Q: What does r2SCAN give for Sc substituting for Ti in anatase TiO2 (space group I41/amd) (1 in 10)?
A: The cell length a is 3.805 angstrom, the c is 9.616 angstrom, the mean distance between the dopant and its 6 nearest neighbours is 2.067 angstrom and the atomic volume change ΔΩ/Ω_0 is 1.802 %.

Q: What does HSE06 give for Sr2SnO4 (space group P42/ncm)?
A: The cell length a is 5.779 angstrom and the c is 12.43 angstrom.

Q: What does r2SCAN give for a Ga-on-Ge substitution (site 3 of 3) in orthorhombic ordered Ge0.75Si0.25 (space group Pmma, no. 51) (1/24 substitution)?
A: The cell length a is 3.975 angstrom, the b-axis lattice constant is 3.946 angstrom, the c is 11.27 angstrom, the mean distance between the dopant and its 4 nearest neighbours is 2.420 angstrom and the atomic volume change ΔΩ/Ω_0 is 0.192 %.

Task: estimate the r2SCAN result for a Sc-on-Ta substitution in trigonal tantalum disilicide (TaSi2) (space group P3112, no. 151) (1/9 substitution).
Answer: cell length a 4.790 angstrom, c 6.595 angstrom, mean distance between the dopant and its 10 nearest neighbours 2.722 angstrom and atomic volume change ΔΩ/Ω_0 1.047 %

Task: estimate the PBEsol result for a thin film exposing the (11-20) face of CoNiCu3 (thickness ≈ 7 Å).
Answer: cell length a 4.288 angstrom, b-axis lattice constant 10.37 angstrom, mean distance to the closest neighbouring atom 2.387 angstrom and thickness d from the bottommost to the topmost atom 6.158 angstrom

Q: What does r2SCAN give for tetragonal NbCoAl (space group I4mm, no. 107)?
A: The cell length a is 2.899 angstrom and the c is 10.15 angstrom.

Task: estimate the r2SCAN result for a Ta-on-Zr substitution in tetragonal YZr2Ga9 (space group P4/mmm, no. 123) (1/4 substitution).
Answer: cell length a 4.134 angstrom, c 12.30 angstrom, mean distance between the dopant and its 12 nearest neighbours 2.866 angstrom and atomic volume change ΔΩ/Ω_0 -1.157 %

Q: What does PBEsol give for P substituting for Ge (next to 4 Si) in Sn2Si5C4Ge3 (space group Cm) (11.1% P)?
A: The cell length a is 11.84 angstrom, the b-axis lattice constant is 3.402 angstrom, the c is 10.88 angstrom, the mean distance between the dopant and its 4 nearest neighbours is 2.309 angstrom and the atomic volume change ΔΩ/Ω_0 is -0.948 %.

Task: estimate the r2SCAN result for Nb substituting for V (14-fold site) in V3Cr (space group P4/mmm) (1 in 24).
Answer: cell length a 2.938 angstrom, c 5.965 angstrom, mean distance between the dopant and its 14 nearest neighbours 2.770 angstrom and atomic volume change ΔΩ/Ω_0 1.208 %

Task: estimate the r2SCAN result for rhombohedral MoAl5 (space group R-3c, no. 167).
Answer: cell length a 4.904 angstrom and c 26.20 angstrom
When MoAl5 (R-3c) is measured, a = 4.951, c = 26.23 Å (diffraction).

Q: What does r2SCAN give for a P-on-N substitution (site 1 of 2) in trigonal In3N2As (space group P3m1, no. 156) (1/8 substitution)?
A: The cell length a is 3.804 angstrom, the c is 9.625 angstrom, the mean distance between the dopant and its 4 nearest neighbours is 2.512 angstrom and the atomic volume change ΔΩ/Ω_0 is 4.297 %.

Q: What does r2SCAN give for a Ni-on-Cr substitution in trigonal YCr2O6 (space group P-31m, no. 162) (1/6 substitution)?
A: The cell length a is 4.908 angstrom, the c is 4.816 angstrom, the mean distance between the dopant and its 6 nearest neighbours is 1.848 angstrom and the atomic volume change ΔΩ/Ω_0 is -0.710 %.